DFT-r2SCAN run on ScCr6IrTe12 in P-31m finished: mean atomic volume = 25.6 A^3/atom
r2SCAN+rVV10 run on YSbSe4 in Pnma finished: volumetric mass density = 5.38 g/cm3, signed distance to the hull of all other phases (positive above) = 11 meV/atom, E_coh per atom = 4.03 eV atom⁻¹
r2SCAN+U+rVV10 run on Bi₂NiHfO₆ in Pc finished: E_form = -2.07 eV atom⁻¹
DFT-r2SCAN run on MgInSi in I4/mmm finished: E_form = 0.09 eV atom⁻¹
DFT-r2SCAN run on Cu₃Zn₃In in R-3m finished: E_form = 0.01 eV atom⁻¹
r2SCAN+U run on FeCr₂O₄ (iron chromite) in I4₁/amd finished: current spin polarization along the optimal direction = 0.00 %, largest altermagnetic band splitting = 0.00 eV, average altermagnetic spin splitting = 0.000 eV, energy by which the lowest altermagnetic ordering is favored over its best non-AM competitor = -6.6 meV per magnetic atom
DFT-r2SCAN run on CaC₂ (calcium carbide) in C2/m finished: calculated E_g^dir = 1.05 eV
DFT-HSE06 run on BeO (beryllium oxide) in Fm-3m finished: calculated bandgap = 10.30 eV [measured: BeO (P63mc): band gap = 10.6 eV]
DFT-r2SCAN run on CaZn₂CoTe₄ in Pnma finished: largest local moment = 2.32 μ_B, magnetization = 0.00 T, energy of the lowest non-ferromagnetic order relative to the ferromagnetic state = -14 meV per magnetic atom
r2SCAN+rVV10 run on full-Heusler Co₂FeSi finished: E_form = -0.43 eV atom⁻¹ [measured: formation enthalpy = -154 kJ/mol (powder, 298 K, high-temperature direct synthesis calorimetry)]
DFT-r2SCAN run on Al₆O₈(O₂) in C2/m finished: mean atomic volume = 9.0 A^3/atom
r2SCAN+rVV10 run on Ni2SiTe4 in I4/mmm finished: mean atomic volume = 23.4 A^3/atom
DFT-r2SCAN run on Mn₄Cu₃Ga in P4/mmm finished: E_form = -0.09 eV atom⁻¹
r2SCAN+rVV10 run on Ba4Au2BiSb in P4/mmm finished: mean atomic volume = 35.0 A^3/atom
r2SCAN+rVV10 run on Cu₂AuAsS₄ in I-42m finished: calculated bandgap = 0.00 eV
DFT-r2SCAN run on Co₂MnAl in Fm-3m finished: bulk elastic modulus = 198 GPa